crystal & symmetry & system & method & remark & result & experiment \\
\hline
Ni2AuAg & C2/m & spins ferromagnetic & GGA-PBE & - & volume 14.5 Å³/atom & - \\
CaTiMoO6 & P312 & +1% uniaxial strain along [0001] & r²SCAN & - & mean transverse strain -0.158 % & - \\
Ta3VSe10 & Amm2 & - & PET-MAD-S 1.6 (machine-learned potential) & - & volume 31.8 Å³/atom & - \\
Ru2Ni & Fm-3m & - & GGA-PBEsol & - & lowest optical phonon at the zone centre (negative if imaginary) 160.7 cm⁻¹ & - \\
Al$_2$GaP$_2$As & P3m1 & - & GFN1-xTB (tight binding) & - & volume 21.9 Å³/atom & - \\
diopside (CaMgSi$_2$O$_6$) & C2/c & (001)-plane biaxial strain: -2% & r²SCAN & doubtful & hole mass (harmonic mean over directions) 2.934 m_e & - \\
Cd5ZnTe6 & R3 & - & GGA-PBE & - & calculated smallest direct gap 0.828 eV & - \\
TaWMo$_2$Se$_8$ & Pmm2 & ε$_{biax}$ = +2.4% in the (010) plane, all other strains zero & optB88-vdW & doubtful & density of states within about 0.4 eV of the Fermi level 0.263 states/eV per atom & - \\
TiSiO4 & F-43m & at 2 GPa & GGA-PBEsol & without LO-TO splitting & highest zone-center phonon frequency 1097 cm-1 & - \\
NiAg & P$\bar{6}$m2 & - & r²SCAN & - & density of states at the Fermi level 0.842 states/eV per atom; mean Fermi velocity 3.472 10⁵ m/s & - \\
NdOBr & Cmme & - & GGA-PBEsol & doubtful: the gap is so narrow that the bands may be inverted & hole mass (harmonic mean over directions) 8.383 m_e & - \\
Na$_4$Fe$_3$ZnF$_{12}$ & Im$\bar{3}$m & - & PBE+U & - & largest spin moment on one atom 3.790 μB & - \\
PbZrO2Se & P4/mmm & - & GGA-PBE & - & mean electron effective mass 0.13 m_e & - \\
BiTe & Fm$\bar{3}$m & - & GGA-PBE & - & density 8.122 g/cm³; mean distance to the nearest neighbour 3.252 Å; lattice constant a 6.505 Å; mean distance from the Bi site to its 6 nearest neighbours 3.252 Å & a = 6.47 Å (halite, 298 K); BiTe (tsumoite, P-3m1): density 8.23 g/cm³ \\
Rb$_2$CaH$_2$Cl$_2$ & P4/mmm & - & PBE+D4 & - & mean electron effective mass 0.90 m_e & - \\
LiAsO$_3$ & R$\bar{3}$c & - & GGA-PBEsol & - & mean electron effective mass 0.41 m_e & - \\
Pb$_2$PNbO$_6$ & Pmm2 & - & LAK & doubtful: it includes the strain energy of another functional's geometry & formation energy -1.88 eV/atom & - \\
Sr$_2$HfTiO$_6$ & Pmm2 & (001)-plane biaxial strain: +2.4% & GGA-PBEsol & - & longest distance from Ti to its first shell of neighbours 2.152 Å; strain normal to the (001) plane -1.483 % & - \\
AgGaSeS & I2$_1$2$_1$2$_1$ & (001)-plane biaxial strain: -3% & r²SCAN & - & hole mass (harmonic mean over directions) 0.450 m_e; energy relative to the unstrained cell 8.119 meV/atom; mean in-plane stress, positive in tension -1.849 GPa & - \\
ZrSiC$_2$ & R3m & - & GGA-PBEsol & doubtful & static dielectric constant 20.7 & - \\
Cd$_3$HgSe$_4$ & P3m1 & - & Stillinger-Weber (force field) & without LO-TO splitting & highest zone-center phonon frequency 257 cm-1 & - \\
SnSi$_7$ & R3m & lattice fixed to that of GeSi$_7$ & GFN1-xTB (tight binding) & - & density of states within about 0.2 eV of the Fermi level 0.077 states/eV per atom & - \\
zinc-blende AlP & - & - & GFN1-xTB (tight binding) & - & Vickers hardness (empirical estimate) 5.709 GPa; longitudinal speed of sound in a polycrystal 7.301 km/s; transverse speed of sound in a polycrystal 4.110 km/s; elastic Debye temperature 489.6 K & Knoop hardness 500 kgf/mm² (zincblende), Debye temperature 687 K (300 K) \\
KCuH$_3$ & I4/mcm & +2.4% [110] uniaxial strain, lateral dimensions fixed & PET-OMat-S+D3(BJ) (machine-learned potential) & doubtful: the cells may differ in a second way, such as a distortion that only some of them made, so their differences needn't come from the stated change; without LO-TO splitting & highest zone-center phonon frequency 1536 cm-1 & - \\
Ta$_3$RuC$_2$ & P6$_3$/mmc & - & GGA-PBEsol & - & formation energy -0.52 eV/atom & - \\
Pb$_2$ZrSnO$_6$ & R3m & at p = 2.5 GPa & LDA & - & lattice constant a 5.748 Å; lattice constant c 14.25 Å; density 8.800 g/cm³; mean distance to the nearest neighbour 2.098 Å; shortest distance from Pb to its first shell of neighbours 2.434 Å; longest distance from Pb to its first shell of neighbours 2.470 Å & - \\
HfTi$_3$Si$_8$ & Imm2 & under +3% shear between [001] and [010] & MACE-MPA-0 (machine-learned potential) & - & energy relative to the unstrained cell 4.271 meV/atom; shear stress 3.079 GPa & - \\
Na$_3$NbS$_4$ & I$\bar{4}$3m & - & r²SCAN & - & formation energy -1.30 eV/atom & - \\
FeSi & Pm$\bar{3}$m & - & GGA-PBEsol & without LO-TO splitting & highest zone-center phonon frequency 328 cm-1 & FeSi (cubic B20, P213): highest zone-centre phonon 436 cm⁻¹ (Raman scattering) \\
CuGe2SnO5 & P3m1 & - & rev-vdW-DF2 & - & formation energy -1.08 eV/atom & - \\
BiGaS$_3$ & P2$_1$/m & - & GGA-PBEsol & - & hole mass (harmonic mean over directions) 1.701 m_e & - \\
PbSi$_4$C$_5$ & I$\bar{4}$ & - & GGA-PBEsol & - & hole mass (harmonic mean over directions) 0.489 m_e; shear modulus (Hill average) 152.1 GPa; Young's modulus (Hill average) 361.7 GPa; elastic constant C11 365.8 GPa; elastic constant C12 91.26 GPa & - \\